| formula | space group | system | functional | mean atomic volume [Å³ per atom] | measured |
|---|---|---|---|---|---|
| delafossite AgAlO2 | R-3m, no. 166 | - | PET-OMat-S+D3(BJ) (machine-learned potential) | 11.1 | AgAlO2 (P63/mmc): volume 11.09 Å³/atom (diffraction) |
| ordered Sn0.5Ge0.5Se0.5Te0.5 | P4mm, no. 99 | at 3 gigapascals | DFT (LDA) | 24.8 | - |
| ordered BiSeI0.5Br0.5 | Pm, no. 6 | - | HSE06+D3(BJ) | 31.8 | - |
| SrFeRhP2 | I-4m2, no. 119 | - | vdW-DF3-opt2 | 17.3 | - |